First-principles data

crystal  space group  system  functional  atomic volume [Å³/atom]  measured
ordered ZnIn<sub>0.5</sub>Ga<sub>0.5</sub>  P4/mmm  -  r2SCAN+rVV10  17.8  -
PdSbAs  Pmn21  -  HSE12  20.8  -
K2BeGeTe4  I-4  +3% biaxial strain in the (001) plane  rSCAN  34.5  -
MgCu<sub>2</sub>SiS<sub>4</sub>  I-42m  +1.5% (001) biaxial strain  mBEEF  18.9  unstrained MgCu2SiS4 (Pmn21): volume = 18.83 Å³/atom (293 K, diffraction)
CuPN<sub>2</sub>  I-42d  -2.4% (110) biaxial strain  r2SCAN+D3(BJ)  9.2  -
AuGeAs<sub>2</sub>  C2/m  at 10 GPa  r2SCAN-L  18.4  -
InGa2AlSb4  C2/m  -  HSE06  24.8  -
GaAl<sub>2</sub>BAs<sub>4</sub>  P3m1  -  PBEsol  20.5  -
In4GaPAs4  Imm2  -  BEEF-vdW  28.2  -
CaCu<sub>2</sub>Se<sub>2</sub>  C2/m  -  PET-MAD-S 1.6 (machine-learned potential)  19.6  -
Ca<sub>2</sub>HgSSe<sub>2</sub>  Cmc2<sub>1</sub>  -  PET-MAD-S 1.6 (machine-learned potential)  29.8  -
Ta4Ti3  P6/mmm  -  r2SCAN  17.7  -
hexagonal IrCsS2  P63/mmc  -  rSCAN  22.3  -
RbCO3  R-3c  -  PBEsol  20.0  RbCO3 (P21/c): volume = 15.37 Å³/atom (diffraction)
Sn<sub>6</sub>AsP<sub>5</sub>  Cm  -  rVV10  27.1  -
LaYSbO<sub>2</sub>  I4mm  -  vdW-DF2  22.9  -
β-hafnium molybdate  -  +2% (001) biaxial strain  r2SCAN  13.2  -
NbTaSnSe<sub>6</sub>  P3m1  -  LDA  21.7  -
Heusler HfCu<sub>2</sub>Al  Fm-3m  -  r2SCAN+SOC  14.6  -
Ga<sub>4</sub>Al<sub>2</sub>BSb<sub>7</sub>  R3m  -  PBEsol  27.2  -
Cu<sub>2</sub>ZrP<sub>2</sub>  P-3m1  +4.5% [0001] uniaxial strain  r2SCAN  15.8  -
Ga4SeS3  Cm  -  rVV10  23.3  -
Li<sub>2</sub>AuSi  F-43m  -  r2SCAN  13.8  -
YAuOS  R-3m  -  GAM  18.4  -